With r²SCAN, we obtain for Sn₂SeS₃ (space group R3̄m) an elastic constant C33 of 94.98 GPa, an elastic constant C44 of 26.35 GPa, a Poisson's ratio (Hill average) of 0.233, a longitudinal speed of sound in a polycrystal of 4.165 km/s, a transverse speed of sound in a polycrystal of 2.458 km/s and an elastic Debye temperature of 279.1 K.

With r²SCAN, we obtain for Si₃C (space group P4̄m2) an elastic constant C33 of 262.4 GPa, an elastic constant C44 of 127.6 GPa, a Poisson's ratio (Hill average) of 0.208, a Vickers hardness (empirical estimate) of 14.53 GPa, a longitudinal speed of sound in a polycrystal of 9.793 km/s and a transverse speed of sound in a polycrystal of 5.947 km/s.

Calculations on GaAl2N3 (space group P3m1) with PBE yield an elastic constant C33 of 362.0 GPa, an elastic constant C44 of 101.0 GPa, a Poisson's ratio (Hill average) of 0.246, a Vickers hardness (empirical estimate) of 17.24 GPa, a longitudinal speed of sound in a polycrystal of 9.023 km/s and a transverse speed of sound in a polycrystal of 5.237 km/s.

Calculations on TaSi₅C₆ (space group P3m1) with GFN1-xTB (tight binding) yield an elastic constant C33 of 392.2 GPa, an elastic constant C44 of 75.30 GPa, a Poisson's ratio (Hill average) of 0.270, a longitudinal speed of sound in a polycrystal of 8.348 km/s, a transverse speed of sound in a polycrystal of 4.684 km/s and an elastic Debye temperature of 683.4 K.

Calculations on W2MoSnS8 (space group P-6m2) with GFN1-xTB (tight binding) (remark: doubtful: it relaxed to a cell whose proportions differ from the given one's by over 8%) yield an elastic constant C33 of 98.37 GPa and an elastic constant C44 of 4.75 GPa.

Calculations on Al₃GaAs₃Sb (space group R3m) with PBEsol yield an elastic constant C33 of 130.6 GPa, an elastic constant C44 of 31.36 GPa, a Poisson's ratio (Hill average) of 0.265, a Vickers hardness (empirical estimate) of 5.466 GPa, a longitudinal speed of sound in a polycrystal of 5.178 km/s and a transverse speed of sound in a polycrystal of 2.926 km/s.

Calculations on AlGa₂As₃ (space group P3m1) with PBE yield an elastic constant C33 of 132.0 GPa and an elastic constant C44 of 35.36 GPa.

Calculations on rhombohedral GeTe with LDA yield an elastic constant C33 of 62.55 GPa, an elastic constant C44 of 44.64 GPa, a Poisson's ratio (Hill average) of 0.201, a longitudinal speed of sound in a polycrystal of 3.831 km/s, a transverse speed of sound in a polycrystal of 2.345 km/s and an elastic Debye temperature of 261.2 K. In the lab, it shows a Poisson's ratio of 0.27 (resonant ultrasound spectroscopy at room temperature), a longitudinal speed of sound of 3.3 km/s (polycrystal, resonant ultrasound spectroscopy), a transverse speed of sound of 1.8 km/s (polycrystal, resonant ultrasound spectroscopy) and a Debye temperature of 205 K (trigonal, distorted NaCl, calorimetric, 3-D Debye fit to heat capacity, 50 K to room temperature).

With r²SCAN, we obtain for cristobalite-type BPO₄ an elastic constant C33 of 177.7 GPa, an elastic constant C44 of 70.52 GPa, a Poisson's ratio (Hill average) of 0.118, a longitudinal speed of sound in a polycrystal of 7.386 km/s, a transverse speed of sound in a polycrystal of 4.861 km/s and an elastic Debye temperature of 723.5 K.

Calculations on BaCaSn2O6 (space group P4/mmm) with r²SCAN yield an elastic constant C33 of 312.7 GPa, an elastic constant C44 of 83.11 GPa, a Poisson's ratio (Hill average) of 0.258, a longitudinal speed of sound in a polycrystal of 6.809 km/s, a transverse speed of sound in a polycrystal of 3.890 km/s and an elastic Debye temperature of 540.3 K.

With rev-vdW-DF2, we obtain for ZrSSe (space group P3m1) an elastic constant C33 of 39.89 GPa and an elastic constant C44 of 11.51 GPa.

With r²SCAN+rVV10, we obtain for WZrS2Te2 (space group P-6m2) an elastic constant C33 of 48.09 GPa and an elastic constant C44 of 14.48 GPa.